orthorhombic Pt₂Al (No. 62), +1.2% biaxial strain parallel to (010) by PBEsol => volume 14.6 Å³/atom
monoclinic Pt₄MgGa₅ (No. 8), ε_[001] = -1%, uniaxial by r²SCAN => volume 16.5 Å³/atom
trigonal InGa₂Al₃As₆ (No. 156) by PET-OMat-S (machine-learned potential) => volume 24.6 Å³/atom
tetragonal ordered Hf₀.₅Ti₀.₅Rh₃ (No. 123) by HSE06 => volume 14.3 Å³/atom
Nb3TaO8 (Pmmm) by PBEsol => volume 11.7 Å³/atom
rhombohedral Nb₂CuAl₃ (No. 166) by PBEsol => volume 14.9 Å³/atom
Ce2CuO4 (I4/mmm) by SevenNet-l3i5 (machine-learned potential) => volume 13.5 Å³/atom
ZnGeP2 (Fdd2) by AM05 => volume 19.9 Å³/atom; vs expt.: ZnGeP2 (I-42d): volume = 20.05 Å³/atom (diffraction)
orthorhombic CaMg₂Ir (No. 63), +1% biaxial strain parallel to (001) by PET-OMAD-S (machine-learned potential) => volume 21.8 Å³/atom
Co3AgAl4 (P4/mmm), at 6 GPa by r²SCAN => volume 12.1 Å³/atom
GeGaPSe (P3m1) by r2SCAN+D3(BJ) => volume 23.1 Å³/atom
tetragonal AuCu₂Hg (No. 119) by r²SCAN => volume 15.4 Å³/atom
rhombohedral Nb₂W₃ (No. 166) by PET-OMAD-S (machine-learned potential) => volume 16.3 Å³/atom
tetragonal Co₂PdGeSi₂ (No. 123) by optB86b-vdW => volume 12.5 Å³/atom
RhCu7 (Fm-3m), +1% biaxial strain in the (001) plane by GFN1-xTB (tight binding) => volume 13.8 Å³/atom
monoclinic CuCdF₅ (No. 12) by PBEsol => volume 13.2 Å³/atom
monoclinic ordered ZrPtSe₂.₅Te₁.₅ (No. 6), ε_[100] = +0.8%, uniaxial by r2SCAN+rVV10 => volume 25.3 Å³/atom
tetragonal ZrNbV₂N₄ (No. 123) by PET-OMat-S (machine-learned potential) => volume 10.4 Å³/atom
triclinic C₆H₁₀N₂₂O₄ (No. 2) by LDA => volume 9.4 Å³/atom; vs expt.: volume = 10.11 Å³/atom (173 K, diffraction)
cubic Ag₇Al (No. 225) by HISS => volume 17.3 Å³/atom
monoclinic Sn₄Si₉C (No. 8) by r²SCAN => volume 21.7 Å³/atom
tetragonal Sc₅InN₆ (No. 123) by r²SCAN => volume 11.7 Å³/atom
tetragonal LaFeCN (No. 129), at 20 GPa by r²SCAN => volume 11.2 Å³/atom
PdRu8 (I4/mmm) by r2SCAN+SOC => volume 13.7 Å³/atom